| crystal | space group | system | functional | result | lab value |
|---|---|---|---|---|---|
| orthorhombic ordered Ge0.25Si0.75 | Pmc2_1, #26 | - | GFN1-xTB (tight binding) | computed widest band gap in the vicinity of the Fermi level 0.267 eV; computed HOMO-LUMO gap 0.267 eV | - |
| AlN | - | C_N center, site fraction 1/18 | HSE06@PBE | computed widest band gap in the vicinity of the Fermi level 3.547 eV; computed HOMO-LUMO gap 1.298 eV; maximum site-projected spin moment 0.175 Bohr magnetons | undoped AlN (wurtzite, P63mc): band gap 6.2 eV (298 K) |
| monoclinic ordered In0.4Al0.6As | Cm, #8 | - | DFT-PBEsol | computed widest band gap in the vicinity of the Fermi level 0.693 eV; computed HOMO-LUMO gap 0.693 eV | - |
| trigonal SnSi5C6 | P3m1, #156 | P_C center (site 2 of 6), site fraction 1/24 | BLYP | computed widest band gap in the vicinity of the Fermi level 0.531 eV; computed HOMO-LUMO gap 0.000 eV | - |
| monoclinic Ta2ScYO8 | P2, #3 | - | DFT-r2SCAN | computed widest band gap in the vicinity of the Fermi level 4.726 eV; computed HOMO-LUMO gap 4.726 eV | - |
| alpha-Ge3N4 | - | - | PBE+D3(BJ) | computed widest band gap in the vicinity of the Fermi level 2.270 eV; computed HOMO-LUMO gap 2.270 eV | - |
| trigonal GaIn2ScN4 | P3m1, #156 | - | DFT (LDA) | computed widest band gap in the vicinity of the Fermi level 0.756 eV; computed HOMO-LUMO gap 0.756 eV | - |
| rhombohedral AlScO3 | R3c, #161 | Va_O^{×} center, cell size N_atoms = 40 | DFT-PBE | computed widest band gap in the vicinity of the Fermi level 2.518 eV; computed HOMO-LUMO gap 1.897 eV | - |
| trigonal Mg3HgS2Se2 | P3m1, #156 | - | SCAN | computed widest band gap in the vicinity of the Fermi level 1.500 eV; computed HOMO-LUMO gap 1.500 eV | - |
| orthorhombic SnTiZr2N4Cl4 | Fmm2, #42 | Hf_Zr center, site fraction 1/6 | PBE0 | computed widest band gap in the vicinity of the Fermi level 3.068 eV; computed HOMO-LUMO gap 3.068 eV | - |
| CuPt-ordered GaP0.5As0.5 | - | - | HSE06@PBE | computed widest band gap in the vicinity of the Fermi level 1.472 eV; computed HOMO-LUMO gap 1.472 eV | GaP0.5As0.5 (alloy, F-43m): band gap 2.0 eV (300 K) |
| orthorhombic LaSeBr | Pnma, #62 | S_Br center, dopant: S, 12.5% | DFT-PBE | computed widest band gap in the vicinity of the Fermi level 1.459 eV; computed HOMO-LUMO gap 0.000 eV | - |
| monoclinic Ag8Br2SI5 | Cm, #8 | small pair separation | DFT-PBE | computed widest band gap in the vicinity of the Fermi level 1.297 eV; computed HOMO-LUMO gap 0.000 eV | - |
| cubic CoMg2O4 | Fd-3m, #227 | - | DFT-PBE | computed widest band gap in the vicinity of the Fermi level 0.452 eV; computed HOMO-LUMO gap 0.452 eV | - |
| trigonal GeBi4Te7 | P-3m1, #164 | - | r²SCAN+rVV10 | computed widest band gap in the vicinity of the Fermi level 0.775 eV; computed HOMO-LUMO gap 0.775 eV | band gap 0.21 eV (electrical resistivity) |
| Mo3S4Se2 | - | I_S center (site 3 of 4) in a sheet, site fraction 1/12 | DFT (LDA) | computed widest band gap in the vicinity of the Fermi level 1.197 eV; computed HOMO-LUMO gap 0.069 eV | - |
| tetragonal TiGeO4 | P-42_1m, #113 | O_i^{×} center, cell size N_atoms = 24 | DFT-HSE06 | computed widest band gap in the vicinity of the Fermi level 3.749 eV; computed HOMO-LUMO gap 3.749 eV | - |
| KNa4Cl5 | C2/m | Cd substituting for Na (site 1 of 2), 1 in 12 | DFT-r2SCAN | computed widest band gap in the vicinity of the Fermi level 3.444 eV; computed HOMO-LUMO gap 0.514 eV | - |
| monoclinic Al2Ga3InN6 | Cm, #8 | Va_Ga^{×} center (site 3 of 3), cell size N_atoms = 36 | DFT-PBE | computed widest band gap in the vicinity of the Fermi level 1.215 eV; computed HOMO-LUMO gap 0.000 eV | - |
| monoclinic ordered Ge0.375Si0.625 | Cm, #8 | - | DFT-r2SCAN | computed widest band gap in the vicinity of the Fermi level 0.709 eV; computed HOMO-LUMO gap 0.709 eV | - |
| Al2PAs | P3m1 | Hg substituting for Al (next to 3 As and 1 P), 1 in 18 | DFT-PBE | computed widest band gap in the vicinity of the Fermi level 1.412 eV; computed HOMO-LUMO gap 0.000 eV | - |
| W4SeS7 | Cm | - | HSE06@PBE | computed widest band gap in the vicinity of the Fermi level 1.471 eV; computed HOMO-LUMO gap 1.471 eV | - |
| bixbyite La2O3 | - | - | AM05 | computed widest band gap in the vicinity of the Fermi level 3.642 eV; computed HOMO-LUMO gap 3.642 eV | La2O3 (C-form, Ia-3): optical gap 5.6 eV (film, onset of strong absorption, UV absorption edge) |
| ZnSe | I-4m2 | In substituting for Zn, under -1% of biaxial strain in the (001) plane, 6.25% In | WC | computed widest band gap in the vicinity of the Fermi level 0.776 eV; computed HOMO-LUMO gap 0.000 eV | undoped ZnSe (zincblende, F-43m): band gap 2.7 eV (298 K) |